Compound	Symmetry	System	Theory	Result	lab value
chromium metal	#223	Pb_Cr defect (14-fold site), site fraction 1/32	r2SCAN+SOC	average DOS within approximately ±0.4 eV of the Fermi level 0.780 states/eV per atom	-
A15 niobium-germanium	-	-	HSEsol	average DOS within approximately ±0.4 eV of the Fermi level 0.895 states/eV per atom	-
NiCu7	#10	V_Cu^0 defect (site 2 of 5), cell size N_atoms = 32	r2SCAN meta-GGA	average DOS within approximately ±0.4 eV of the Fermi level 0.437 states/eV per atom	-
Mo15Co	#221	V_Mo^0 defect (site 4 of 4), cell size N_atoms = 32	r2SCAN meta-GGA	average DOS within approximately ±0.4 eV of the Fermi level 0.665 states/eV per atom; spin polarization near the Fermi level 4.49 %; net spin magnetisation per cell 4.057 μB; maximum spin magnetic moment on a single atom 1.899 μB	-
Zr2NiZn3	#194	-	HISS	average DOS within approximately ±0.4 eV of the Fermi level 0.502 states/eV per atom	-
Au6CuIn2	#136	-	AM05	average DOS within approximately ±0.4 eV of the Fermi level 0.249 states/eV per atom	-
Ta5Nb3Co8	Cm	-	HSE06 hybrid DFT	average DOS within approximately ±0.4 eV of the Fermi level 0.364 states/eV per atom	-
CsCl-type RhIn	-	Bi_In defect, site fraction 1/16	BLYP	average DOS within approximately ±0.4 eV of the Fermi level 0.581 states/eV per atom	-
Zr4V2C3N3	#156	Vac_C^0 defect (site 2 of 3), cell size N_atoms = 36	AM05	average DOS within approximately ±0.4 eV of the Fermi level 0.524 states/eV per atom; spin polarization near the Fermi level 16.30 %; net spin magnetisation per cell 2.508 μB; maximum spin magnetic moment on a single atom 0.828 μB	-
InB3P2As2	#38	P_As^0 defect, cell size N_atoms = 72	DFT-LDA	average DOS within approximately ±0.4 eV of the Fermi level 0.056 states/eV per atom	-
SrAg4In8	#12	H_i^0 defect, cell size N_atoms = 26	HSE06 hybrid DFT	average DOS within approximately ±0.4 eV of the Fermi level 0.272 states/eV per atom	-
cubic Laves phase EuPt2	-	-	HSEsol	average DOS within approximately ±0.4 eV of the Fermi level 0.486 states/eV per atom; spin polarization near the Fermi level 19.39 %; maximum spin magnetic moment on a single atom 7.009 μB	ordered moment = 7 μB (single crystal, for Eu, magnetization)
Hf2Ti4NbN7	#107	Zr_Ti defect (site 4 of 4), 25% Zr doping	HSE06 hybrid DFT	average DOS within approximately ±0.4 eV of the Fermi level 0.317 states/eV per atom	-
InZr5N4	#12	-	r2SCAN meta-GGA	average DOS within approximately ±0.4 eV of the Fermi level 0.504 states/eV per atom	-
HfPt2Ni	#123	Fe_Hf defect, site fraction 1/8	SOGGA	average DOS within approximately ±0.4 eV of the Fermi level 0.432 states/eV per atom; spin polarization near the Fermi level -29.17 %; net spin magnetisation per cell 4.824 μB; maximum spin magnetic moment on a single atom 3.372 μB	-
CaMgRh2Ge2	#12	V_Ca^0 defect, cell size N_atoms = 24	r2SCAN meta-GGA	average DOS within approximately ±0.4 eV of the Fermi level 0.450 states/eV per atom	-
InGaCuO4	#8	-	DFT (PBEsol)	average DOS within approximately ±0.4 eV of the Fermi level 0.276 states/eV per atom; spin polarization near the Fermi level -75.41 %; maximum spin magnetic moment on a single atom 0.614 μB	-
Zr8Zn4InGa3	#71	-	r2SCAN meta-GGA	average DOS within approximately ±0.4 eV of the Fermi level 0.650 states/eV per atom	-
Hf2Ga2Al	#43	Ga_Al^0 defect, cell size N_atoms = 30	HSE06 hybrid DFT	average DOS within approximately ±0.4 eV of the Fermi level 0.383 states/eV per atom	-
Co4PdNi	#187	V_Pd^0 defect, cell size N_atoms = 54	r2SCAN meta-GGA	average DOS within approximately ±0.4 eV of the Fermi level 0.706 states/eV per atom; spin polarization near the Fermi level -59.03 %; maximum spin magnetic moment on a single atom 2.002 μB	-
Ti5Ge3	#193	Au_Ti defect (15-fold site), site fraction 1/20	DFT (PBEsol)	average DOS within approximately ±0.4 eV of the Fermi level 0.730 states/eV per atom	-
In5AlAs6	#2	In_Al^0 defect, cell size N_atoms = 48	HSE06 hybrid DFT	average DOS within approximately ±0.4 eV of the Fermi level 0.433 states/eV per atom	-
Ti3Ru4Al	#47	Pt_Ru defect (next to 4 Al and 4 Ti), site fraction 1/16	r2SCAN meta-GGA	average DOS within approximately ±0.4 eV of the Fermi level 0.248 states/eV per atom	-
Au3Sb2	#166	-	r2SCAN+SOC	average DOS within approximately ±0.4 eV of the Fermi level 0.433 states/eV per atom	-